* In5GaP2Bi4 (space group C2): DFT-r2SCAN lowest zone-center optical phonon frequency (negative if imaginary) 26.27 cm-1
* orthorhombic Ti4Ta3VMn2 (space group No. 38): DFT-r2SCAN E_f 0.1 eV per atom
* Mg2LuAg (space group F-43m), on the lattice of Mg2LaAg: DFT-r2SCAN λ_ep 0.519, conduction-electron mean free path at 300 K 6.096 nm
* monoclinic Ta2Li (space group No. 11): r2SCAN+SOC density of states within about 0.2 eV of the Fermi energy 1.037 states/eV per atom
* trigonal Na3HF2 (space group No. 164): MS0 CBM effective mass 0.56 mₑ
* trigonal NaAlSe2 (space group No. 164): DFT-r2SCAN average volume per atom 21 A^3/atom; vs expt.: NaAlSe2 (C2/c): volume 24.88 Å³/atom (diffraction)
* monoclinic V5Ni (space group No. 10), +1.5% biaxial strain in the (001) plane: r2SCAN+rVV10 average volume per atom 13 A^3/atom
* monoclinic GeTiO4 (space group No. 9): DFT-HSE06 calculated bandgap energy 6.2 eV
* ZrTiSe2Te2 (space group P3m1): HSE06+D3(BJ) lowest zone-center optical phonon frequency (negative if imaginary) 36.12 cm-1
* rhombohedral BSiPN4 (space group No. 146): PBEsol+D3(BJ) mean high-frequency relative permittivity 3.788, n_avg (long-wavelength limit, mean over directions) 1.946, birefringence (n_e − n_o) -0.016
* orthorhombic BeAg2I2Br2 (space group No. 42): GFN1-xTB (tight binding) longitudinal sound velocity v_l (polycrystalline) 2.205 km s⁻¹, transverse acoustic velocity v_T in polycrystalline form 1.073 km s⁻¹, θ_D from the mean sound velocity 111.9 K
* tetragonal InGa3P2Sb2 (space group No. 115), -2% biaxial strain in the (001) plane: DFT (LDA) E_strain 6.668 meV atom⁻¹, avg. in-plane stress (+ = tension) -2.186 GPa
* InGaPSb (space group R3m): DFT-r2SCAN (remark: without LO-TO splitting) top zone-centre optical mode 319 cm-1
* orthorhombic WMoRhPt (space group No. 47): MS2 (remark: doubtful: it includes the strain energy of another functional's geometry) E_f -0.3 eV per atom
* tetragonal tungsten(VI) oxide (WO3) (space group No. 113), -1.5% biaxial strain in the (100) plane: vdW-DF-C09 (remark: doubtful: the cells may differ in a second way, such as a distortion that only some of them made, so their differences needn't come from the stated change) calculated bandgap energy 1.3 eV; vs expt.: unstrained WO3 (monoclinic): band gap 2.6 eV (approximate value)
* monoclinic Sr2Cd4AlInSi2 (space group No. 5), at 0.5 GPa: DFT-r2SCAN distance from In to its farthest first-shell neighbor 3.169 angstrom, relative change in volume ΔV/V_0 -0.931 %